Calculated properties

Task: estimate the PET-OMAD-S (machine-learned potential) result for ReB$_{2}$ (R$\bar{3}$m) (biaxially strained by -0.8% in the (10$\bar{1}$0) plane) (remark: without LO-TO splitting).
Answer: highest zone-center phonon frequency 943 cm-1

Task: estimate the SevenNet-l3i5 (machine-learned potential) result for ScPdCuGe$_{2}$ (I$\bar{4}$m2) (remark: without LO-TO splitting).
Answer: highest zone-center phonon frequency 306 cm-1

Task: estimate the DFT-LDA result for KAgO (P4/nmm) (remark: without LO-TO splitting).
Answer: highest zone-center phonon frequency 344 cm-1

Task: estimate the r²SCAN result for In2ZnSnN4 (Pm) (remark: without LO-TO splitting).
Answer: highest zone-center phonon frequency 625 cm-1

Task: estimate the GGA-PBEsol result for Ga$_{3}$Al$_{2}$Sb$_{5}$ (Imm2) (remark: without LO-TO splitting).
Answer: highest zone-center phonon frequency 315 cm-1

Q: What does GGA-PBEsol give for MgZn$_{3}$Se$_{4}$ (Pm) (in the MgZn$_{3}$S$_{4}$ lattice) (remark: without LO-TO splitting)?
A: The highest zone-center phonon frequency is 374 cm-1.

Q: What does r²SCAN give for MgCd$_{2}$Te$_{3}$ (Cmc2$_{1}$) (under uniaxial strain of -1.5% in the [001] direction) (remark: without LO-TO splitting)?
A: The highest zone-center phonon frequency is 251 cm-1.

Task: estimate the HSE result for Gd2Si2O7 (C2/m) (at 20 GPa) (remark: without LO-TO splitting).
Answer: highest zone-center phonon frequency 1083 cm-1

Q: What does HSE12 give for Mg2CaBN3 (P63/mmc) (-1.5% biaxial strain in the (0001) plane) (remark: without LO-TO splitting)?
A: The highest zone-center phonon frequency is 1854 cm-1.

Task: estimate the HSE result for Ta2NbW5 (P-4m2) (remark: without LO-TO splitting).
Answer: highest zone-center phonon frequency 255 cm-1

Q: What does GGA-PBEsol give for Al$_{6}$N$_{2}$P$_{3}$As (P3m1) (remark: without LO-TO splitting)?
A: The highest zone-center phonon frequency is 702 cm-1.

Task: estimate the rVV10 result for hexagonal GaTe (P63/mmc) (+2.4% uniaxial strain along [1-100]) (remark: without LO-TO splitting).
Answer: highest zone-center phonon frequency 262 cm-1
Experimentally, GaTe (P63/mmc) has a highest zone-centre phonon of 287 cm⁻¹ (by Raman spectroscopy, on a film).